Calculated properties

CdHgSn2Se2 in Pmma (superlattice with a 2 + 2 repeat) was studied in HSE06 hybrid DFT, where its calculated energy band gap equals 0.00 eV. Within DFT (PBEsol), AgAuAl2 in Pm (superlattice with a 3 + 3 repeat) is found to have a calculated energy band gap of 0.00 eV. Within r2SCAN meta-GGA, NaPoSeS in I-4m2 (superlattice with a 1 + 1 repeat) is found to have a calculated energy band gap of 0.00 eV. Within DFT (PBEsol), FeNiZn4CdAg in Pmm2 (superlattice with a 2 + 2 repeat) is found to have a calculated energy band gap of 0.00 eV. manganese disulfide in P-3m1 was studied in r2SCAN meta-GGA, where its calculated energy band gap equals 0.27 eV. Experimentally, MnS2 (Pa-3) has a band gap of 2.0 eV (approximate value quoted from Zhou et al.). Within HSE06 hybrid DFT, La4MgAgPb2 in P4/mmm (3 + 3 superlattice) is found to have a calculated energy band gap of 0.00 eV. Within r2SCAN meta-GGA, NiSnSb2 in P3m1 is found to have a calculated energy band gap of 0.00 eV. CrHfTaC3 in Imm2 was studied in optPBE-vdW, where its calculated energy band gap equals 0.00 eV.